Computed values

r2SCAN+rVV10 run on Ga7P4As2Sb (Cm), neutral missing Ga atom (site 2 of 7), 42-atom cell, from the pure elements (remark: doubtful: it includes the strain energy of another functional's geometry) finished: defect formation energy = 4.06 eV
MS-B86bl run on Pt4Cu (I4/m) finished: near-Fermi-level density of states (DOS, window half-width ≈ 0.2 eV) = 1.238 states/eV per atom
GGA-PBEsol run on In6As5P (P31m) finished: V/N = 27.8 Å^3/atom
MACE-MPA-0+D3(BJ) (machine-learned potential) run on Cs5CuSb2 (R-3m) finished: V/N = 42.8 Å^3/atom
GGA-PBEsol run on RbO2F2 (C2/m) finished: ΔEf = -1.09 eV per atom
evGW0@r2SCAN run on alpha-BeO, Si at the Be position, 1 in 24 (remark: doubtful) finished: calculated largest energy gap near the Fermi level = 5.779 eV; vs experimental value: undoped BeO (wurtzite, P63mc): band gap 10.6 eV
HSE06 run on (1 1 0)-oriented Al2SiTe surface (I-42d), 14.7 Å film finished: average nearest-neighbor distance ⟨dNN⟩ = 2.491 Å, distance between the top and bottom atomic planes of the slab = 13.36 Å, minimum interatomic distance = 2.384 Å
HSE06 run on (1 0 0)-oriented MgGa2SiN4 surface (I-42m), 4.5 Å film finished: ionization energy = 6.16 eV
GGA-PBEsol run on (0 0 1)-oriented FePt2 surface (I4/mmm), 11.3 Å film finished: average nearest-neighbor distance ⟨dNN⟩ = 2.602 Å, distance between the top and bottom atomic planes of the slab = 9.140 Å, minimum interatomic distance = 2.584 Å
HSE06+D3(BJ) run on PtNiS4 (P2/m) finished: calculated band gap Eg = 0.00 eV
PBEsol+DMFT run on CaIrFeGe2 (I-4m2) finished: maximum long-time d-shell magnetic moment in the paramagnetic phase = 0.825 μ_B, max. d-shell μ_inst = 1.888 μ_B, quasiparticle mass enhancement = 1.726
GGA-PBEsol run on monoclinic Lu2O3 (C2/m), P at the O position (site 2 of 5), 1 in 18 finished: net spin magnetisation per cell = 1 μ_B, maximum atom-resolved spin moment = 0.325 μ_B
PET-OMAD-S (machine-learned potential) run on (1 0 0)-oriented TlSe-type InGaSe2 surface (I4/mcm), 4.0 Å film finished: γ_surf = 0.32 J m⁻²
r²SCAN run on Y2Zn4GaAl3 (P-4m2), neutral Ga-on-Al antisite (4-fold site), 30-atom cell finished: avg. 1NN radial relaxation around the defect (+ outward, − inward) = -0.012 Å, max. displacement of host atoms = 0.030 Å
optB88-vdW run on Zr4CuP (P4/mcc), neutral Zr-on-Cu antisite defect, 24-atom cell, from the pure elements (remark: doubtful: it includes the strain energy of another functional's geometry) finished: defect formation energy = 1.13 eV
MACE-MPA-0 (machine-learned potential) run on Sc2Ga4AlInO12 (C2) finished: B0 = 149 GPa
r²SCAN run on (1 0 0)-oriented CuSn4 surface (P4/nbm), 12.6 Å film finished: average nearest-neighbor distance ⟨dNN⟩ = 2.657 Å, minimum interatomic distance = 2.627 Å
GGA-PBEsol run on BiTeCl (P63mc), 2D sheet, 1 layer finished: calculated band gap Eg = 1.75 eV; vs experimental value: bulk BiTeCl (polar hexagonal layered, P63mc): band gap 0.7 eV (optical spectroscopy)
HISS run on L12 Fe3Pt (Pm-3m), Sb substituting for Fe, 1 in 24 (remark: doubtful: the cell isn't fully relaxed) finished: near-Fermi-level density of states (DOS, window half-width ≈ 0.4 eV) = 0.293 states/eV per atom, spin polarization near the Fermi level = -24.80 %, net spin magnetisation per cell = 76.25 μ_B, maximum atom-resolved spin moment = 3.421 μ_B
HSE12s run on VMo3Ga2C2 (P3m1), neutral missing Mo atom (site 2 of 3), 32-atom cell (remark: doubtful: the average over energy may be far from the value at the Fermi level itself, and can even change the other way) finished: near-Fermi-level density of states (DOS, window half-width ≈ 0.4 eV) = 0.430 states/eV per atom
GGA-PBEsol run on antiperovskite Ni3ZnC, Ge at the C position, 1 in 8 (remark: doubtful: the cell isn't fully relaxed) finished: substitutional energy = 1.39 eV
LDA run on ZnAg5Nb2S8 (C222), far pair (remark: doubtful: a missing or small moment may come from starting with too little spin, or none) finished: net spin magnetisation per cell = 0.000 μ_B, maximum atom-resolved spin moment = 0.000 μ_B
optB88-vdW run on Cu2NiAsS4 (I-42m), Zn at the Cu position, 1 in 8 finished: near-Fermi-level density of states (DOS, window half-width ≈ 0.4 eV) = 0.537 states/eV per atom
optB88-vdW run on NiAu2Sb6 (P-31m) finished: near-Fermi-level density of states (DOS, window half-width ≈ 0.2 eV) = 0.393 states/eV per atom
r²SCAN run on TiNbCN (I41md) finished: V/N = 10.4 Å^3/atom
r2SCAN+rVV10 run on FeCo3 (P4/nmm) finished: near-Fermi-level density of states (DOS, window half-width ≈ 0.4 eV) = 0.707 states/eV per atom, spin polarization near the Fermi level = -64.44 %, maximum atom-resolved spin moment = 2.994 μ_B
r²SCAN run on (0 0 1)-oriented Y4Ge2N surface (I4/mmm), 22.6 Å film finished: average nearest-neighbor distance ⟨dNN⟩ = 2.578 Å, distance between the top and bottom atomic planes of the slab = 20.29 Å, minimum interatomic distance = 2.287 Å
GAM run on TiNbMo6 (P4/mmm), W at the Mo position (site 2 of 3), 1 in 24 finished: near-Fermi-level density of states (DOS, window half-width ≈ 0.4 eV) = 0.682 states/eV per atom
HISS run on Pd4Au (Immm), neutral Pd-on-Au antisite, 35-atom cell finished: near-Fermi-level density of states (DOS, window half-width ≈ 0.4 eV) = 1.037 states/eV per atom
PET-OMat-S (machine-learned potential) run on (11-20)-oriented Ti2InN surface (P63/mmc), 7.6 Å film finished: γ_surf = 1.79 J m⁻²
HSE06+D3 run on InSbSTe2 (Pm), sheet, 1 layer (remark: doubtful) finished: ionization energy = 5.73 eV
WC run on (1 1 0)-oriented KInSe surface (Cmcm), 11.8 Å film finished: ionization energy = 3.91 eV